crystal; space group; case; theory; remark; result; observed
beta-InSe; P63/mmc; at 2 GPa; r2SCAN+D3(BJ); without LO-TO splitting; maximum zone-center phonon frequency (no LO-TO splitting) 238 1/cm; InSe (P63/mmc) at ambient pressure: highest zone-centre phonon = 226.7 cm⁻¹ (single crystal, Raman)
CaV3O8; C2/m; -; SevenNet-0 (machine-learned potential); -; frequency of the lowest Γ-point optical mode (negative values denote imaginary frequencies) -92.69 1/cm; -
HfV6P4; P-6m2; -; r2SCAN; -; B_0 204 GPa; -
AlZr5C6; C2/m; -; PET-MAD-S 1.6 (machine-learned potential); -; "Voigt–Reuss–Hill shear modulus 145.0 GPa; Young's modulus E in the Hill approximation 349.6 GPa; ν (Hill average) 0.206; polycrystalline longitudinal sound velocity 8.048 km s⁻¹; speed of sound (shear waves, polycrystal) 4.899 km s⁻¹; θ_D from the mean sound velocity 690.2 K"; -